{"compound": "CuAu I", "system": "biaxial ε_∥ = -0.5%, (001) plane", "method": "GGA-PBEsol", "volume [Å³/atom]": 14.4, "expt.": "unstrained CuAu (P4/mmm): volume 14.39 Å³/atom (diffraction)"}
{"compound": "cubic ordered AlSb0.75P0.25", "space_group": "No. 215", "system": "ε_[111] = +2%, uniaxial", "method": "HSE06@PBE", "computed band gap [eV]": 1.33}
{"compound": "tetragonal PbBaGe2O6", "space_group": "No. 123", "method": "HSE03", "computed smallest direct gap [eV]": 1.591}
{"compound": "trigonal Mg3S2Se", "space_group": "No. 156", "system": "external pressure of 3 GPa", "method": "PET-OMat-S (machine-learned potential)", "volume [Å³/atom]": 23.1}
{"compound": "rhombohedral Ga3Al2N3P2", "space_group": "No. 160", "method": "rev-vdW-DF2", "energy of formation [eV/atom]": -0.44}
{"compound": "monoclinic Sn4AsF4Cl", "space_group": "No. 8", "system": "biaxial ε_∥ = +1%, (010) plane", "method": "rev-vdW-DF2", "lattice constant a [Å]": 9.622, "lattice constant b [Å]": 7.653, "lattice constant c [Å]": 5.861, "density [g/cm³]": 5.104, "mean distance to the nearest neighbour [Å]": 2.334, "shortest distance from Sn to its first shell of neighbours [Å]": 2.135}
{"compound": "tetragonal lutetium scandate (LuScO3)", "space_group": "No. 140", "method": "MACE-MPA-0 (machine-learned potential)", "energy of formation [eV/atom]": -3.45}
{"compound": "tetragonal Mg4Sb2Se", "space_group": "No. 123", "method": "LDA", "density [g/cm³]": 3.889, "mean distance to the nearest neighbour [Å]": 2.793, "lattice constant a [Å]": 5.670, "lattice constant c [Å]": 5.573, "mean distance from the Sb site to its 6 nearest neighbours [Å]": 2.819}
{"compound": "monoclinic ordered In0.4Al0.6As", "space_group": "No. 5", "system": "biaxial ε_∥ = -2%, (001) plane", "method": "SevenNet-l3i5+D3(BJ) (machine-learned potential)", "volume [Å³/atom]": 24.5}
{"compound": "germanium selenide (GeSe)", "system": "ultrathin sheet, biaxial strain ε_∥ = +1.5%", "method": "PET-OMat-S (machine-learned potential)", "remark": "without LO-TO splitting", "top optical phonon [cm-1]": 235}
{"compound": "Li3N", "space_group": "P6/mmm", "system": "+0.5% uniaxial strain along [0001]", "method": "GGA-PBEsol", "lattice constant a [Å]": 3.608, "lattice constant c [Å]": 3.868, "density [g/cm³]": 1.326, "mean distance to the nearest neighbour [Å]": 2.009, "shortest distance from N to its first shell of neighbours [Å]": 1.934, "longest distance from N to its first shell of neighbours [Å]": 2.083, "expt.": "unstrained Li3N (P6/mmm): density 1.27 g/cm³; unstrained Li3N (hexagonal, P6/mmm): a = 3.652, c = 3.866 Å"}
{"compound": "orthorhombic HgMg3STe3", "space_group": "No. 25", "system": "ε_[100] = +0.5%, uniaxial", "method": "PBE0+D3(BJ)-ATM", "computed band gap [eV]": 2.63}
{"compound": "tetragonal Hg2CaSb2", "space_group": "No. 139", "system": "external pressure of 4 GPa", "method": "GGA-PBE", "density of states within about 0.2 eV of the Fermi level [states/eV per atom]": 0.451}
{"compound": "monoclinic Co3PtPd2O6", "space_group": "No. 12", "system": "external pressure of 5 GPa", "method": "GGA-PBE", "density of states within about 0.4 eV of the Fermi level [states/eV per atom]": 0.292}
{"compound": "cubic sodium arsenide (Na3As)", "space_group": "No. 225", "system": "ε_[110] = -0.5%, uniaxial", "method": "optB88-vdW", "energy relative to the unstrained cell [meV/atom]": 0.048, "uniaxial stress, positive in tension [GPa]": -0.142}
{"compound": "trigonal V4TaCN4", "space_group": "No. 156", "method": "MACE-MPA-0 (machine-learned potential)", "lowest optical phonon at the zone centre (negative if imaginary) [cm⁻¹]": 67.32}
{"compound": "HfScB2", "space_group": "Pmc21", "method": "GGA-PBEsol", "energy of formation [eV/atom]": -0.64}
{"compound": "In3GaAl2N6", "space_group": "P3m1", "system": "-3% uniaxial strain along [0001], other dimensions held", "method": "GGA-PBEsol", "mean distance to the nearest neighbour [Å]": 1.969, "shortest distance from Ga to its first shell of neighbours [Å]": 1.923, "longest distance from Ga to its first shell of neighbours [Å]": 1.996}
{"compound": "α-titanium nitride bromide", "space_group": "No. 59", "system": "biaxial ε_∥ = +1.5%, (001) plane", "method": "LDA", "volume [Å³/atom]": 17.3, "expt.": "unstrained TiNBr (Pmmn): volume 18.26 Å³/atom (diffraction)"}
{"compound": "tetragonal SnZrPb2O6", "space_group": "No. 107", "method": "PET-OMat-S (machine-learned potential)", "volume [Å³/atom]": 14.6}
{"compound": "hexagonal AlGaIn2Se6", "space_group": "No. 187", "method": "revPBE+D3(BJ)", "computed band gap [eV]": 0.00}
{"compound": "TaMo3As4", "space_group": "Pmm2", "method": "GGA-PBEsol", "density of states within about 0.4 eV of the Fermi level [states/eV per atom]": 0.505}
{"compound": "tetragonal Co8NbTi3", "space_group": "No. 115", "method": "GGA-PBEsol", "lattice constant a [Å]": 4.644, "lattice constant c [Å]": 6.568, "density [g/cm³]": 8.300, "mean distance to the nearest neighbour [Å]": 2.444, "shortest distance from Ti to its first shell of neighbours [Å]": 2.690, "longest distance from Ti to its first shell of neighbours [Å]": 2.862}
{"compound": "orthorhombic Pt3Ta", "space_group": "No. 59", "method": "GGA-PBEsol", "volume [Å³/atom]": 15.4, "expt.": "volume 15.39 Å³/atom (diffraction)"}